Calculated properties

| formula | symmetry | system | theory | remark | result | measured |
|---|---|---|---|---|---|---|
| ordered WS₀.₅Se₁.₅ | - | ultrathin sheet | DFT (r2SCAN) | doubtful | ionization energy 5.3 eV | - |
| ordered Ta₀.₂₅Nb₀.₇₅P | C2 | uniaxially strained by -0.5% along [100] | DFT-LDA | - | atomic volume 15 Å3/atom | - |
| Ga2AlSb3 | Pm | +2% uniaxial strain along [001] | HSE06@PBE | - | theoretical direct gap E_g,dir 0.801 eV | - |
| 4H-barium ruthenium trioxide | - | (0001) in-plane biaxial strain of +1.5% | DFT (PBEsol) | - | unit-cell parameter a 5.789 Å; c lattice constant 9.371 Å; mass density 6.995 g/cm3; mean nearest-neighbour (NN) spacing 2.171 Å; shortest O–neighbor distance in the first coordination shell 1.992 Å; distance from oxygen to the furthest atom in its first coordination sphere 1.994 Å | unstrained BaRuO3 (4-layer polytype, P63/mmc): a = 5.732, c = 9.506 Å (synchrotron X-ray powder diffraction) |
| Sr2CoNi2F10 | C2/m | - | DFT (r2SCAN) | - | max. atomic spin moment m_s 2.750 Bohr magnetons | - |
| MoFe2Al | I4/mmm | - | LDA (VWN) | - | density of states within about 0.4 eV of the Fermi energy 0.763 states/eV per atom; max. atomic spin moment m_s 0.992 Bohr magnetons | - |
| Hf₂TiNbN₄ | Cmmm | - | revTPSS | doubtful: it includes the strain energy of another functional's geometry | heat of formation -1.7 eV atom⁻¹ | - |
| graphite (carbon) | P6₃/mmc | biaxially strained by +2% in the (0001) plane, cell otherwise fixed | rev-vdW-DF2 | - | strain-induced change in total energy 25.26 meV atom⁻¹; direction-averaged in-plane stress σ_ip (positive for tension) 22.62 GPa | - |
| TiNiCu | I4mm | +2% axial strain along [110] at fixed cross-section | DFT-LDA | - | mean nearest-neighbour (NN) spacing 2.493 Å; shortest Cu–neighbor distance in the first coordination shell 2.512 Å; distance from copper to the furthest atom in its first coordination sphere 2.589 Å | - |
| Ca₂TiGeN₄ | I-4 | - | PET-OMAD-S (machine-learned potential) | - | heat of formation -1.1 eV atom⁻¹ | - |
| BaSrHf2O6 | Fm-3m | - | LAK | - | reciprocal of the direction-averaged inverse hole effective mass 1.272 m₀ | - |
| corundum-type diindium trioxide | - | biaxially strained by +3.6% in the (0001) plane, cell otherwise fixed | HSE06@PBE | - | theoretical direct gap E_g,dir 1.939 eV | unstrained In2O3 (Ia-3): band gap = 2.7 eV |